DFT results

- SrAuBiSe3 [P21/m], neutral Se vacancy (next to 2 Bi, 2 Se and 3 Sr), 24-atom cell, from the pure elements: HSE06 (remark: doubtful: it includes the strain energy of another functional's geometry) ΔEf 2.00 eV
- (001)-oriented Zr4Al surface [I4/m, No. 87], slab thickness = 4.2 Å: HSE06 (remark: doubtful: it includes the strain energy of another functional's geometry) specific surface energy 1.44 J/m2
- MnB4 [Pnnm, No. 58]: r2SCAN cell volume per atom 7.2 Å³/atom; vs measured: MnB4 (C2/m): volume 7.33 Å³/atom (diffraction)
- Mg4HfZrPb2 [P4/mmm, No. 123]: rev-vdW-DF2 electronic DOS in a window of about ±0.4 eV centered on the Fermi energy 0.509 states/eV per atom
- Hf3Co4Si4 [Immm, No. 71]: AM05 electronic DOS in a window of about ±0.4 eV centered on the Fermi energy 0.649 states/eV per atom
- Rb2AlGaSe3S [P1, No. 1]: PET-MAD-S 1.6 (machine-learned potential) cell volume per atom 31.2 Å³/atom
- (110)-oriented Cs2RbScF6 surface [Fm-3m, No. 225], slab thickness = 6.6 Å: HSE06 E_vac − E_VBM 8.24 eV
- chalcopyrite CuGaTe2: evGW0@r²SCAN theoretical widest DOS gap near the Fermi level EF 1.040 eV, theoretical energy gap between occupied and unoccupied states 1.040 eV; vs measured: band gap 1.2 eV (chalcopyrite, 300 K)
- (11-20)-oriented Zn5S2SeTe2 surface [R3m, No. 160], slab thickness = 8.1 Å: PBEsol theoretical minimum direct band gap 1.974 eV
- AgNCS [P21/m]: rev-vdW-DF2 theoretical energy band gap 1.90 eV; vs measured: AgNCS (C2/c): band gap 3.4 eV (powder, nanostructure, diffuse reflectance)
- Mo3Ga2B2 [Immm]: SevenNet-0 (machine-learned potential) cell volume per atom 12.4 Å³/atom
- Pd2Si [P31m, No. 157], substitutional Ni impurity at the Pd site (4-fold site), on 1 of 18 sublattice sites: LDA electronic DOS in a window of about ±0.4 eV centered on the Fermi energy 0.234 states/eV per atom
- WRu3 [I4/mmm]: HSE06 electronic DOS in a window of about ±0.2 eV centered on the Fermi energy 0.639 states/eV per atom
- Zr4Co [Ibam, No. 72]: PET-OMat-S (machine-learned potential) E_f -0.11 eV per atom
- (010)-oriented La4N2O3 surface [C2/m, No. 12], slab thickness = 3.7 Å: HSE12 E_vac − E_VBM 3.56 eV
- GeSiO4 [Pmmm, No. 47], substitutional Cl impurity at the O site (next to 3 Ge), on 1 of 32 sublattice sites: HSE06 (remark: doubtful: it includes the strain energy of another functional's geometry) energy of substitution 8.76 eV
- In6As5Sb [P-1, No. 2], substitutional S impurity at the As site (site 2 of 3), on 1 of 10 sublattice sites: PBEsol electronic DOS in a window of about ±0.4 eV centered on the Fermi energy 0.431 states/eV per atom
- Zr6C2N3O [C2/m, No. 12]: r2SCAN speed of sound (shear waves, polycrystal) 4.717 km/s, elastic-constant Debye temperature TD 671.5 K
- Y2PdPtAs2 [Pmc2_1, No. 26]: MACE-MPA-0 (machine-learned potential) elastic-constant Debye temperature TD 261.1 K
- In2Al5As7 [Cm, No. 8]: r2SCAN theoretical widest DOS gap near the Fermi level EF 1.681 eV, theoretical energy gap between occupied and unoccupied states 1.681 eV
- Ga5AlP2As4 [Pmm2, No. 25], neutral P vacancy defect (site 1 of 2), 24-atom supercell: r2SCAN average outward relaxation of the first-neighbor shell around the defect -0.104 Å, largest host-atom relaxation distance 0.908 Å
- (100)-oriented Sc4Ga2O surface [I4/mmm, No. 139], slab thickness = 8.4 Å: LDA (remark: doubtful: it includes the strain energy of another functional's geometry) specific surface energy 1.52 J/m2
- (110)-oriented Sc2PdAg surface [P4/mmm, No. 123], slab thickness = 11.7 Å: r2SCAN average nearest-neighbor distance 2.788 Å, z_max − z_min of the slab's atomic positions 9.485 Å, min. internuclear distance 2.665 Å
- LiSr4B3N6 [Im-3m, No. 229], neutral N vacancy defect, vs. pure elements, 28 atoms/cell: r2SCAN ΔEf 4.18 eV
- La6In2CO [Fm-3m, No. 225]: HSEsol electronic DOS in a window of about ±0.4 eV centered on the Fermi energy 0.401 states/eV per atom
- Ta2Nb2RuCo7 [C2/m], Zn substituting for Co (site 3 of 4), 1 in 21: PBEsol (remark: doubtful) total spin moment ms of the cell 1.244 Bohr magnetons
- Ca2ScRh7P3 [I-4m2, No. 119]: r²SCAN+D3(BJ) electronic DOS in a window of about ±0.4 eV centered on the Fermi energy 0.557 states/eV per atom
- Sr2B2S5 [P1], neutral Sr vacancy (10-fold site), 36-atom cell, from the pure elements: r2SCAN (remark: doubtful) ΔEf 7.55 eV
- LaAlOSe2 [C2/m, No. 12]: r2SCAN E_f -2.29 eV per atom
- (010)-oriented V5Ni surface [Cmmm, No. 65], slab thickness = 6.0 Å: v2-sregTM electronic DOS in a window of about ±0.2 eV centered on the Fermi energy 1.974 states/eV per atom
- (110)-oriented MgY2Sc surface [P4mm, No. 99], slab thickness = 7.4 Å: HSE06 electronic DOS in a window of about ±0.2 eV centered on the Fermi energy 1.339 states/eV per atom
- AuCu4 [Immm]: HSE06 (remark: doubtful: it includes the strain energy of another functional's geometry) E_f -0.02 eV per atom